* tetragonal CaHfN2 in No. 122: MACE-MPA-0+D3(BJ) (machine-learned potential) (remark: doubtful: it relaxed to a cell whose proportions differ from the given one's by over 8%) stiffness matrix element C44 62.63 GPa, isotropic Poisson ratio (VRH) 0.342, longitudinal wave velocity of the polycrystalline aggregate 5.294 km s⁻¹, transverse wave speed cT in a polycrystalline solid 2.592 km s⁻¹, θD^el 341.1 K
* trigonal CaMg2Sb2 in No. 164, at 8 GPa: PET-OMAD-S (machine-learned potential) stiffness matrix element C44 43.82 GPa, isotropic Poisson ratio (VRH) 0.292, longitudinal wave velocity of the polycrystalline aggregate 5.108 km s⁻¹, transverse wave speed cT in a polycrystalline solid 2.768 km s⁻¹, θD^el 319.2 K; vs measured: CaMg2Sb2 (P-3m1) at ambient pressure: longitudinal speed of sound 4.33 km/s (polycrystal), transverse speed of sound 2.716 km/s (polycrystal)
* SrCa2As2 in P-3m1: SevenNet-l3i5 (machine-learned potential) stiffness matrix element C44 26.49 GPa, isotropic Poisson ratio (VRH) 0.291, longitudinal wave velocity of the polycrystalline aggregate 4.237 km s⁻¹, transverse wave speed cT in a polycrystalline solid 2.300 km s⁻¹, θD^el 242.7 K
* tetragonal Al3AuNi4 in No. 123: PET-OMat-S (machine-learned potential) stiffness matrix element C44 103.5 GPa, isotropic Poisson ratio (VRH) 0.355
* ZnPbPAs in R3m: PET-OMAD-S (machine-learned potential) stiffness matrix element C44 17.58 GPa, isotropic Poisson ratio (VRH) 0.294, longitudinal wave velocity of the polycrystalline aggregate 3.698 km s⁻¹, transverse wave speed cT in a polycrystalline solid 1.997 km s⁻¹, θD^el 228.0 K
* cubic CoMnRhSi in No. 216: HISS stiffness matrix element C44 106.4 GPa, maximum site-projected spin moment 3.995 μ_B, isotropic Poisson ratio (VRH) 0.283, longitudinal wave velocity of the polycrystalline aggregate 5.967 km s⁻¹, transverse wave speed cT in a polycrystalline solid 3.280 km s⁻¹, θD^el 469.6 K
* tetragonal HgTi8 in No. 139: PET-MAD-S 1.6 (machine-learned potential) stiffness matrix element C44 72.75 GPa, isotropic Poisson ratio (VRH) 0.305, longitudinal wave velocity of the polycrystalline aggregate 5.181 km s⁻¹, transverse wave speed cT in a polycrystalline solid 2.747 km s⁻¹, θD^el 352.1 K
* tetragonal AuPd2Zn in No. 139: PET-OMAD-S (machine-learned potential) stiffness matrix element C44 77.46 GPa, isotropic Poisson ratio (VRH) 0.382, longitudinal wave velocity of the polycrystalline aggregate 4.119 km s⁻¹, transverse wave speed cT in a polycrystalline solid 1.802 km s⁻¹, θD^el 246.5 K
* trigonal CuSScSe in No. 156: PET-OMat-S+D3(BJ) (machine-learned potential) stiffness matrix element C44 15.85 GPa, isotropic Poisson ratio (VRH) 0.367, longitudinal wave velocity of the polycrystalline aggregate 5.072 km s⁻¹, transverse wave speed cT in a polycrystalline solid 2.328 km s⁻¹, θD^el 291.8 K
* tetragonal Cu2RhW in No. 123: PET-MAD-S 1.6 (machine-learned potential) stiffness matrix element C44 68.25 GPa, isotropic Poisson ratio (VRH) 0.435, longitudinal wave velocity of the polycrystalline aggregate 4.234 km s⁻¹, transverse wave speed cT in a polycrystalline solid 1.433 km s⁻¹, θD^el 204.2 K
* trigonal ordered HgS0.875Se0.125 in No. 156: PET-MAD-S 1.6 (machine-learned potential) stiffness matrix element C44 10.21 GPa, isotropic Poisson ratio (VRH) 0.390, longitudinal wave velocity of the polycrystalline aggregate 3.052 km s⁻¹, transverse wave speed cT in a polycrystalline solid 1.295 km s⁻¹, θD^el 146.1 K
* LaPt2Cu2 in P4/mmm: MACE-MPA-0 (machine-learned potential) stiffness matrix element C44 21.30 GPa, isotropic Poisson ratio (VRH) 0.396, longitudinal wave velocity of the polycrystalline aggregate 3.434 km s⁻¹, transverse wave speed cT in a polycrystalline solid 1.425 km s⁻¹, θD^el 179.8 K
* tetragonal Pt3V5 in No. 115: PET-MAD-S 1.6 (machine-learned potential) stiffness matrix element C44 42.11 GPa, isotropic Poisson ratio (VRH) 0.359, longitudinal wave velocity of the polycrystalline aggregate 5.027 km s⁻¹, transverse wave speed cT in a polycrystalline solid 2.354 km s⁻¹, θD^el 327.6 K
* rhombohedral AlH6Mn in No. 148: PET-OMat-S (machine-learned potential) stiffness matrix element C44 37.20 GPa, isotropic Poisson ratio (VRH) 0.002, longitudinal wave velocity of the polycrystalline aggregate 5.125 km s⁻¹, transverse wave speed cT in a polycrystalline solid 3.621 km s⁻¹, θD^el 584.1 K
* rhombohedral Au2BaPd in No. 166: PET-MAD-S 1.6 (machine-learned potential) stiffness matrix element C44 13.58 GPa, isotropic Poisson ratio (VRH) 0.338, longitudinal wave velocity of the polycrystalline aggregate 2.889 km s⁻¹, transverse wave speed cT in a polycrystalline solid 1.428 km s⁻¹, θD^el 162.6 K
* B4PBiSb2 in R3m: PET-OMAD-S (machine-learned potential) stiffness matrix element C44 56.08 GPa, isotropic Poisson ratio (VRH) 0.233, longitudinal wave velocity of the polycrystalline aggregate 5.422 km s⁻¹, transverse wave speed cT in a polycrystalline solid 3.201 km s⁻¹, θD^el 413.0 K
* CaCuN in P42/mmc: MACE-MPA-0 (machine-learned potential) stiffness matrix element C44 37.70 GPa, isotropic Poisson ratio (VRH) 0.262, longitudinal wave velocity of the polycrystalline aggregate 5.841 km s⁻¹, transverse wave speed cT in a polycrystalline solid 3.317 km s⁻¹, θD^el 441.1 K
* tetragonal ordered Ta1.5Nb0.5Mo in No. 123: SevenNet-0 (machine-learned potential) stiffness matrix element C44 26.80 GPa, isotropic Poisson ratio (VRH) 0.433, longitudinal wave velocity of the polycrystalline aggregate 4.551 km s⁻¹, transverse wave speed cT in a polycrystalline solid 1.561 km s⁻¹, θD^el 203.9 K
* rhombohedral BaCsN3O6 in No. 146: MACE-MPA-0 (machine-learned potential) stiffness matrix element C44 4.88 GPa, isotropic Poisson ratio (VRH) 0.369, longitudinal wave velocity of the polycrystalline aggregate 3.065 km s⁻¹, transverse wave speed cT in a polycrystalline solid 1.397 km s⁻¹, θD^el 169.3 K
* tetragonal AuCaSnZn2 in No. 107: PET-MAD-S 1.6 (machine-learned potential) stiffness matrix element C44 25.23 GPa, isotropic Poisson ratio (VRH) 0.375, longitudinal wave velocity of the polycrystalline aggregate 3.343 km s⁻¹, transverse wave speed cT in a polycrystalline solid 1.496 km s⁻¹, θD^el 181.0 K
* tetragonal CuGaHg2S4 in No. 121: PBEsol stiffness matrix element C44 31.84 GPa, isotropic Poisson ratio (VRH) 0.353, longitudinal wave velocity of the polycrystalline aggregate 4.013 km s⁻¹, transverse wave speed cT in a polycrystalline solid 1.914 km s⁻¹, θD^el 230.3 K
* tetragonal Ru4Sc3W in No. 123: SevenNet-0 (machine-learned potential) stiffness matrix element C44 38.87 GPa, isotropic Poisson ratio (VRH) 0.399, longitudinal wave velocity of the polycrystalline aggregate 5.161 km s⁻¹, transverse wave speed cT in a polycrystalline solid 2.119 km s⁻¹, θD^el 282.3 K
* tetragonal Ti2VZn in No. 123: MACE-MPA-0 (machine-learned potential) stiffness matrix element C44 55.82 GPa, isotropic Poisson ratio (VRH) 0.300, longitudinal wave velocity of the polycrystalline aggregate 5.321 km s⁻¹, transverse wave speed cT in a polycrystalline solid 2.845 km s⁻¹, θD^el 379.5 K
* GaAl6As7 in I-4m2: PET-OMat-S (machine-learned potential) stiffness matrix element C44 51.13 GPa, isotropic Poisson ratio (VRH) 0.247, Vickers hardness HV from an empirical formula 6.029 GPa, longitudinal wave velocity of the polycrystalline aggregate 5.594 km s⁻¹, transverse wave speed cT in a polycrystalline solid 3.240 km s⁻¹, θD^el 373.4 K